Simulation summary

With PBE, we obtain for ordered Cd$_{0.5}$Zn$_{0.5}$Te in P3m1, no. 156 ((0001)-plane biaxial strain: +1%) an electron band mass of 0.07 m₀.
With r²SCAN, we obtain for beta-pyrochlore RbOs$_2$O$_6$ ((001)-plane biaxial strain: -2.25%) an average DOS within approximately ±0.4 eV of the Fermi level of 0.566 states/eV per atom.
Calculations on ZnSn3 in P63/mmc with PBEsol (remark: doubtful: the k-mesh, or the interpolation on it, may be too coarse) yield an average DOS within approximately ±0.2 eV of the Fermi level of 0.453 states/eV per atom.
With LAK, we obtain for Rb2Sn2O5 in P4/mmm (-1.2% uniaxial strain along [100]) an average DOS within approximately ±0.2 eV of the Fermi level of 0.044 states/eV per atom.
Calculations on Ni4SiGe3 in Pm (+2% uniaxial strain along [010], other dimensions held) with PBEsol yield an average nearest-neighbor distance of 2.319 Å, a d$_{min}$(Si–first shell) of 2.267 Å and a first-shell Si bond distance (max.) of 2.436 Å.
With WC, we obtain for MoReS$_2$Se$_2$ in P3m1, no. 156 a magnetic moment per atom of 0.03 μB per atom.
With PET-OMat-S (machine-learned potential), we obtain for NbP in I41md (+1% biaxial strain in the (001) plane, other dimensions held) a lowest optical phonon frequency at Γ (imaginary shown as negative) of 174.0 cm⁻¹.
Calculations on PAsO$_4$ in Pnma, no. 62 (under biaxial strain of -3% in the (100) plane, other dimensions fixed) with rev-vdW-DF2 yield a theoretical E$_g$ of 4.61 eV.
With LAK, we obtain for KPbCl3 in Pm-3m a C44 of 2.69 GPa, a VRH Poisson's ratio of 0.353, a polycrystalline longitudinal elastic wave velocity v$_l$ of 3.294 km s⁻¹, a polycrystalline transverse sound velocity of 1.568 km s⁻¹ and a θ$_D$ from elastic constants of 157.7 K.
With PBE, we obtain for GeSi$_5$C$_5$Sn in P3m1, no. 156 ((0001)-plane biaxial strain: -1%) a strain component in the direction normal to (0001) of 0.357 %.
With revTPSS, we obtain for lautite (CuAsS) in Pnma an average DOS within approximately ±0.4 eV of the Fermi level of 0.093 states/eV per atom.
With r²SCAN, we obtain for Pd2HgAg in C2/m (-1% biaxial strain in the (010) plane) a cell volume per atom of 16.7 Å^3/atom.
With SCAN, we obtain for La3Si2 in P4/mbm (-2.4% biaxial strain in the (001) plane, other dimensions held) an average DOS within approximately ±0.2 eV of the Fermi level of 0.975 states/eV per atom.
Calculations on TaReSe3Te in P3m1 (at 6 GPa) with PBE+D3(BJ) yield a lattice parameter a of 3.339 Å, a c of 12.10 Å, a mass per unit volume of 10.40 g cm⁻³, an average nearest-neighbor distance of 2.566 Å, a d$_{min}$(Re–first shell) of 2.510 Å and a first-shell Re bond distance (max.) of 2.515 Å.
With MACE-MPA-0 (machine-learned potential), we obtain for Al$_3$Ta$_2$N$_3$O$_4$ in I$\bar{4}$m2, no. 119 a cell volume per atom of 12.0 Å^3/atom.
Calculations on ZrSeTe in P-6m2 (+2% uniaxial strain along [11-20]) with LDA yield a theoretical E$_g$ of 0.00 eV.
Calculations on an ultrathin sheet of ordered SnS$_{0.5}$Se$_{1.5}$ with PBE (remark: doubtful) yield an E$_{vac}$ − E$_{CBM}$ of 5.13 eV.
Calculations on ordered BaZr$_{0.5}$Ti$_{0.5}$O$_3$ in P4/mmm, no. 123 (at p = 8 GPa) with HSEsol yield a theoretical E$_g$ of 3.31 eV. In experiments on BaZr0.5Ti0.5O3 (alloy, Pm-3m) at ambient pressure, the band gap is 3.3 eV (diffuse reflectance).
With LDA, we obtain for Hf$_2$WTaO$_8$ in Cmmm, no. 65 ((001)-plane biaxial strain: -2%) (remark: doubtful) an average DOS within approximately ±0.4 eV of the Fermi level of 0.524 states/eV per atom.
Calculations on ZrTaSi$_2$ in P4/mmm, no. 123 with MACE-MPA-0 (machine-learned potential) yield a lowest optical phonon frequency at Γ (imaginary shown as negative) of 75.35 cm⁻¹.
Calculations on CdCo2B2O7 in R3c with r²SCAN yield a magnetic moment per atom of 0.06 μB per atom.
Calculations on ordered Cd$_{0.5}$Mg$_{0.5}$F$_2$ in Cmmm, no. 65 with mBJ yield a theoretical minimum direct band gap of 7.977 eV.
With HSE06@PBE, we obtain for SrAl$_2$SnO$_6$ in R32, no. 155 a theoretical E$_g$ of 2.21 eV.
With r²SCAN, we obtain for B2 MgSc (using the MgLu cell parameters) (remark: without LO-TO splitting) a highest-frequency Γ mode without LO–TO splitting of 236 cm⁻¹.
With PBEsol, we obtain for IrRhCo2 in P2/m a cell volume per atom of 12.7 Å^3/atom.
Calculations on Cd$_5$Pb$_3$Te$_8$ in Cm, no. 8 (using the Cd$_5$Hg$_3$Te$_8$ cell parameters) with HSE06@PBE yield a theoretical E$_g$ of 1.26 eV.
Calculations on defect chalcopyrite CdGa$_2$Te$_4$ with PBE yield a cell volume per atom of 33.7 Å^3/atom. Experiment gives it a volume of 31.32 Å³/atom (diffraction).
Calculations on SrCaRu2O6 in I-42m (+3% biaxial strain in the (100) plane, other dimensions held) with PBE yield an average DOS within approximately ±0.2 eV of the Fermi level of 0.404 states/eV per atom, a spin polarisation in the vicinity of the Fermi level of -61.21 %, a maximum local spin moment of 1.422 μ_B, an energy relative to the unstrained structure of 23.45 meV atom⁻¹ and a direction-averaged in-plane stress σ$_{ip}$ (positive for tension) of 10.11 GPa.
Calculations on WP in P$\bar{6}$m2, no. 187 with vdW-DF-C09 yield an average DOS within approximately ±0.2 eV of the Fermi level of 0.378 states/eV per atom and a Fermi-surface average of v$_F$ of 6.874 10⁵ m/s.
With optB88-vdW, we obtain for ThRh$_2$ in P6$_3$/mmc, no. 194 an average DOS within approximately ±0.2 eV of the Fermi level of 0.291 states/eV per atom.
With PBE, we obtain for Ge$_5$Sn$_7$ in P3m1, no. 156 a mass per unit volume of 5.282 g cm⁻³, an average nearest-neighbor distance of 2.689 Å, a lattice parameter a of 4.451 Å, a c of 21.88 Å and an average of the 4 shortest interatomic distances from the Sn site of 2.773 Å.
With LDA, we obtain for CuPt-ordered InP$_{0.5}$As$_{0.5}$ in R3m, no. 160 (-1% uniaxial strain parallel to [0001]) (remark: without LO-TO splitting) a highest-frequency Γ mode without LO–TO splitting of 314 cm⁻¹.